Calculated properties

crystal	symmetry	theory	volume [Å³ per atom]	measured
RaBaO2	P-3m1	DFT-r2SCAN	22	-
orthorhombic YCuS2	#62	r²SCAN+rVV10	20	volume 21.06 Å³/atom (diffraction)
delafossite silver indium oxide	-	r²SCAN+rVV10	15	volume 14.63 Å³/atom (diffraction)
hexagonal BaPtCu	#194	DFT-r2SCAN	25	-